How well do first-principles methods describe MnIrSn (F-43m)?

### Volume
| source | value | notes |
|---|---|---|
| experiment | 19.69 Å³/atom | diffraction |
| PBEsol | 18.53 Å³/atom | calculated |
| r²SCAN+D4 | 19.09 Å³/atom | calculated |
| TM | 18.79 Å³/atom | calculated |
| revPBE | 19.71 Å³/atom | calculated |
| r²SCAN | 19.26 Å³/atom | calculated |
| AM05 | 18.47 Å³/atom | calculated |
| LDA | 17.94 Å³/atom | calculated |
| HSE06 | 19.57 Å³/atom | calculated |
| RPBE | 19.86 Å³/atom | calculated |
| PBE | 19.34 Å³/atom | calculated |
| MACE-MPA-0 (a learned potential that was trained on PBE), at its own relaxed structure and not DFT's | 19.48 Å³/atom | calculated |
| LAK | 20.26 Å³/atom | calculated |
| PBE0 | 19.56 Å³/atom | calculated |
| vdW-DF2 | 21.17 Å³/atom | calculated |

### Lattice constant a
| source | value | notes |
|---|---|---|
| experiment | 6.182 Å | diffraction |
| PBE0 | 6.168 Å | calculated |
| revPBE+D3 | 6.072 Å | calculated |
| vdW-DF2 | 6.334 Å | calculated |
| B3LYP | 6.246 Å | calculated |
| r²SCAN+D4 | 6.118 Å | calculated |
| r²SCANh | 6.147 Å | calculated |
| PBEsol | 6.058 Å | calculated |
| AM05 | 6.052 Å | calculated |
| LDA | 5.993 Å | calculated |
| HSE06+D3 | 6.096 Å | calculated |
| HSE06 | 6.17 Å | calculated |
| r²SCAN | 6.141 Å | calculated |
| rVV10 | 6.191 Å | calculated |
| PBE | 6.145 Å | calculated |